First-principles data

r²SCAN run on intermetallic HoPtIn (space group P-62m, hexagonal) finished: mean atomic volume = 21 Å^3/atom
r2SCAN+rVV10 run on Hg3ZnS4 (space group P-43m) finished: mean atomic volume = 24 Å^3/atom
r2SCAN+rVV10 run on intermetallic Pt4Zn3Al (space group I4/mmm, tetragonal) finished: mean atomic volume = 14 Å^3/atom
r2SCAN+rVV10 run on anti-Th3P4-type Nd4Sb3 finished: mean atomic volume = 30 Å^3/atom; vs experimental value: volume 29.72 Å³/atom (diffraction)
r2SCAN+rVV10 run on SrGe2P2 (space group P42mc, tetragonal) finished: mean atomic volume = 23 Å^3/atom
r2SCAN+rVV10 run on MgAl2GeN4 (space group I-42m, tetragonal) finished: mean atomic volume = 11 Å^3/atom
r2SCAN+rVV10 run on alpha-Cu(H2PO2)2 finished: mean atomic volume = 10 Å^3/atom; vs experimental value: volume 10.71 Å³/atom (100 K, diffraction)
HSE06+D3 run on SnP2Se3S3 (space group R3, rhombohedral) finished: mean atomic volume = 23 Å^3/atom
r²SCAN run on gold molybdenum selenide (AuMo6Se8) (space group R-3, rhombohedral) finished: mean atomic volume = 21 Å^3/atom
GGA-PBEsol run on Ti8W2Ir (space group C2/m) finished: mean atomic volume = 16 Å^3/atom
r²SCAN run on Sc2TeO6 (space group P321, trigonal) finished: mean atomic volume = 12 Å^3/atom
r2SCAN+U run on Fe2Ge3O8 (space group P43212, tetragonal) finished: mean atomic volume = 11 Å^3/atom
r²SCAN run on intermetallic Li2Ag6Al (space group P42/mnm, tetragonal) finished: mean atomic volume = 16 Å^3/atom
HSE06 run on MoSiO5 (space group C2/c) finished: mean atomic volume = 13 Å^3/atom
r2SCAN+U run on CaVSiO5 (space group P21/c, monoclinic) finished: mean atomic volume = 11 Å^3/atom
r²SCAN run on rock-salt MnO (space group Fm-3m) finished: mean atomic volume = 11 Å^3/atom; vs experimental value: volume 10.96 Å³/atom (diffraction)
r2SCAN+rVV10 run on ordered Sb2Se2.25S0.75 (space group P-1, triclinic) finished: mean atomic volume = 27 Å^3/atom
HSE06 run on Ag3InGa20S32 (space group I-42m) finished: mean atomic volume = 23 Å^3/atom
HSE06+D3 run on silver magnesium aluminum telluride (AgMg2AlTe4) (space group I-42m, tetragonal) finished: mean atomic volume = 31 Å^3/atom
r²SCAN run on intermetallic Fe4CoAl5 (space group P4/mmm, tetragonal), non-spin-polarized finished: mean atomic volume = 11 Å^3/atom
r2SCAN+rVV10 run on lead chloride (PbCl2) (space group Fm-3m, cubic) finished: mean atomic volume = 28 Å^3/atom; vs experimental value: PbCl2 (Pnma): volume 25.91 Å³/atom (diffraction)
HSE06 run on ordered Ba0.25Sr0.75HfO3 (space group P4/mmm, tetragonal) finished: mean atomic volume = 14 Å^3/atom
r²SCAN run on intermetallic FeCo4Al3 (space group Im-3m, cubic) finished: mean atomic volume = 11 Å^3/atom
r2SCAN+rVV10 run on intermetallic Fe2Co13 (space group P-1, triclinic) finished: mean atomic volume = 11 Å^3/atom
r²SCAN run on Sc8As4S3 (space group C2/m, monoclinic) finished: mean atomic volume = 20 Å^3/atom
r²SCAN run on titanium tin nitride (Ti3SnN2) (space group P63/mmc, hexagonal) finished: mean atomic volume = 13 Å^3/atom
r2SCAN+rVV10 run on Li4Zr3O8 (space group C2/m) finished: mean atomic volume = 11 Å^3/atom
r2SCAN+rVV10 run on indium telluride (InTe2) (space group Pnnm, orthorhombic) finished: mean atomic volume = 36 Å^3/atom
r2SCAN+rVV10 run on ordered AgIn0.5Ga0.5O2 (space group P-3m1, trigonal) finished: mean atomic volume = 13 Å^3/atom
r²SCAN run on intermetallic La3Mg4Sn4 (space group Immm, orthorhombic) finished: mean atomic volume = 28 Å^3/atom
r²SCAN run on intermetallic BaAu2 (space group P6/mmm, hexagonal) finished: mean atomic volume = 28 Å^3/atom; vs experimental value: volume 27.44 Å³/atom (diffraction)
r2SCAN+rVV10 run on bismuth tantalum oxide (BiTaO4) (space group Pbcn, orthorhombic) finished: mean atomic volume = 14 Å^3/atom; vs experimental value: BiTaO4 (Pnna): volume 13.72 Å³/atom (diffraction)